DFT results

Within PET-OMAD-S (machine-learned potential), SrAg2Te2 (I4/mmm, no. 139) (remark: without LO-TO splitting) is found to have a highest-frequency Γ mode without LO–TO splitting of 126 cm^-1. Within MGGAC, ZrTiAu6 (C2/m) is found to have an electronic density of states near the Fermi level (within about 0.4 eV) of 0.612 states/eV per atom. Within PBEsol, the LaCuAlSi2(100) surface (I-4m2, no. 119) (4.1 Å thick layer) is found to have a surface formation energy of 1.32 J m-2. Within r2SCAN, the (110) surface of MgCoAs (Pnma) (6.7 Å film) (remark: doubtful) is found to have a mean NN distance of 2.406 Å, a film thickness measured between the outermost atomic centers of 6.673 Å and a shortest nearest-neighbor distance of 2.221 Å. the Cs2AgAuTe2(11-20) surface (P-6m2, no. 187) (7.1 Å thick layer) was studied in r2SCAN, where its CBM depth below vacuum equals 2.33 eV. Within PBEsol, a neutral missing Sn atom (v_Sn) in BaCuSn (P63/mmc, no. 194) (simulation box of 24 atoms) is found to have an electronic density of states near the Fermi level (within about 0.4 eV) of 0.675 states/eV per atom. Zr substituting for Nb (4-fold site) in NaNb3O8 (Pmmn) (1 in 12) was studied in HSE06, where its unit-cell parameter a equals 3.788 Å, its lattice parameter b equals 8.746 Å, its c-axis lattice parameter equals 10.40 Å, its ⟨d_NN⟩ (dopant site, 4-fold coordination) equals 1.999 Å and its ΔV/V (per-atom volumes) equals 0.679 %. Within r2SCAN, a neutral missing C atom (v_C) in Hf3C2Sn (P63/mmc, no. 194) (simulation box of 36 atoms) is found to have an electronic density of states near the Fermi level (within about 0.4 eV) of 0.317 states/eV per atom. ordered Ga0.25Al0.75As (P3m1, no. 156) was studied in B3LYP, where its computed max. energy gap near E_F equals 2.281 eV and its computed gap between the highest occupied and lowest unoccupied levels equals 2.281 eV. Measurements on Ga0.25Al0.75As (alloy, F-43m) find a band gap of 2.0 eV (300 K, indirect, Schottky barrier photoresponse). Within r2SCAN, Cu2InGa3Te8 (F222, no. 22) is found to have an electronic density of states near the Fermi level (within about 0.4 eV) of 0.488 states/eV per atom and an enthalpy of mixing ΔH_mix from the P-42m end members CuGa2Te4 and CuIn2Te4 of 5.809 meV per atom. A substitutional Sn impurity at the Pt site (Sn_Pt) in orthorhombic platinum monosilicide (1 out of 16) was studied in PBEsol, where its substitution energy E_sub equals 4.02 eV. Within r2SCAN, a substitutional Mn impurity at the Ti site (Mn_Ti) in MgTi2O4 (Fd-3m, no. 227) (6.25% Mn doping) (remark: doubtful: the cells may differ in a second way, such as a distortion that only some of them made, so their differences needn't come from the stated change) is found to have an electronic density of states near the Fermi level (within about 0.4 eV) of 0.253 states/eV per atom and a spin polarisation of the electronic states near the Fermi level of 22.63 %. RbGeVCl6 (P312, no. 149) was studied in HSE06 (remark: doubtful), where its average electron effective mass equals 4.02 m₀. Within optPBE-vdW, a (001) film of Sc5Bi4Se (with a thickness of about 15 Å, orientation given in the ordered crystal's own axes) is found to have an electronic density of states near the Fermi level (within about 0.2 eV) of 0.318 states/eV per atom. Within r2SCAN+D3(BJ)-ATM, neutral Pd on the Mo site (Pd_Mo) in MoPd5 (Cmmm, no. 65) (36-atom simulation cell, Mo-rich chemical potentials) is found to have a defect formation enthalpy ΔH_f of -0.24 eV. A substitutional vanadium impurity at the Zr site in zirconium(IV) oxide (ZrO2) (Pca21, no. 29) (1 out of 16) was studied in r2SCAN, where its computed gap between the highest occupied and lowest unoccupied levels equals 1.176 eV. A substitutional Ta impurity at the vanadium site (Ta_V) in VW2Si6 (I4/mmm, no. 139) (1 out of 4) was studied in r2SCAN, where its substitution energy E_sub equals 0.24 eV. Within GFN1-xTB (tight binding), ordered Ge0.375Sn0.375Si0.25 (Cm, no. 8) is found to have an arithmetic mean of the Voigt and Reuss shear moduli of 25.21 GPa, a modulus of elasticity (Hill average) of 67.52 GPa, a maximum zone-centre phonon frequency ω_max of the modelled cell of 429.8 cm^-1, an enthalpy of mixing ΔH_mix from the I-42m end members Ge3Si5 and Ge3Sn5 of -3.007 meV per atom, a Voigt-Reuss-Hill Poisson ratio ν_VRH of 0.340 and a calculated Vickers hardness (empirical relation) of 3.806 GPa. BaSr3Zn8Al2Sn6 (Fmm2, no. 42) was studied in r2SCAN, where its mean nearest-neighbour (NN) distance of strontium for a coordination number of 16 equals 3.559 Å. Ba3Lu4O9 (R3, no. 146) was studied in r2SCAN, where its atomic volume equals 16.3 Å³/atom. Experimentally, it has a volume of 16.24 Å³/atom (diffraction). Within r2SCAN+D4+SOC, BaLaBi (I4/mmm, no. 139) (remark: doubtful: it includes the strain energy of another functional's geometry) is found to have a heat of formation of -0.93 eV per atom. Within r2SCAN+D3(BJ), Pd3Ag13 (Amm2, no. 38) is found to have an electronic density of states near the Fermi level (within about 0.4 eV) of 0.240 states/eV per atom. the CrCo5(010) surface (Cm, no. 8) (6.2 Å thick layer) was studied in MACE-MPA-0 (machine-learned potential), where its surface formation energy equals 2.68 J m-2. Within SevenNet-0 (machine-learned potential), a substitutional Ni impurity at the C site (Ni_C) in SiC2N4 (Pn-3m, no. 224) (1 out of 16) is found to have a substitution energy E_sub of 4.62 eV.